Calculated properties

Compound, Symmetry, Case, Theory, Remark, EA [eV], measured
arsenopyrite (iron arsenide sulfide), -, "(010) facet, 14.0 Å film", r²SCAN, doubtful, 4.7, -
2H-aluminium nitride(11-20), -, 7.8 Å film, LDA, -, 3.1, AlN (P63mc): electron affinity = 1.9 eV
CdCl2 (cadmium dichloride), "R-3m, No. 166", "nanosheet, 4 layers", r²SCAN, -, 4.0, -
wurtzite GaN, P63mc, "(10-10) surface, 11.2 Å film", revPBE+D3(BJ), -, 4.0, "electron affinity = 4.06 eV ((10-10) face, scanning tunnelling spectroscopy in vacuum)"
3C-carborundum(110), "F-43m, No. 216", "15.5 Å film, hydrogen-capped", PBEsol, -, 3.5, -
Mo3S4Te2, -, sheet, LDA, doubtful, 3.5, -
α-Bi2O3, P21/c, "(100) surface, 10.8 Å film", PBEsol, -, 2.1, -
Ge1 Si1(11-20), "R-3m, No. 166", "4.0 Å film, hydrogen-capped", PBE, -, 3.0, -
Pb2 S1 Se1(11-20), "R-3m, No. 166", 8.5 Å film, HSE06, -, 3.2, -
Al1 B1 N2, -, "(010) surface slab, about 10 Å thick (on the ordered crystal's own axes)", HSE06, -, 2.8, -
zincblende mercury(II) telluride(110), -, 11.8 Å film, PBE, -, 4.6, HgTe (F-43m): electron affinity = 5.5 eV
SnGeO4, Cmmm, "(100) surface, 12.9 Å film", HSE06@PBE, -, 7.0, -
Ge1 N2 O1 Si1(010), "Cm, No. 8", 7.5 Å film, r²SCAN, -, 4.6, -
Bi2Sb4Te9, C2/m, "sheet, 1 layer", PBE+D3(BJ), -, 4.2, -
WSSe, P3m1, "sheet, 4 layers", vdW-DF-cx, doubtful, 4.5, -
Al2 As5 Ga1 In2(11-20), "R3m, No. 160", 6.2 Å film, r2SCAN+rVV10, -, 4.7, -
Zn5Se4Te, R3m, "(11-20) surface, 8.0 Å film", PBEsol, -, 3.4, -
Cr1 S3 Si1, -, nanosheet, LDA, not the ground state, 5.1, -
ScAlN2, I41/amd, "(001) surface, 4.2 Å film", PBEsol, -, 2.6, -
β-Si3N4, P63/m, "(0001) surface, 7.3 Å film", HSE06, -, 3.4, Si3N4 (amorphous): electron affinity = 2.1 eV
YAlO3 (yttrium monoaluminate), "R-3c, No. 167", "(11-20) facet, 10.5 Å film", PBEsol, -, 2.5, -
Pd1 Pt1 Se2 Te2, -, nanosheet, r²SCAN, doubtful, 3.8, -
Hf1 O6 Sn1 Sr2(100), "I4/m, No. 87", 11.5 Å film, PBEsol, -, 3.2, -
chalcopyrite BeSnAs2(110), -, 11.9 Å film, r²SCAN, -, 4.5, -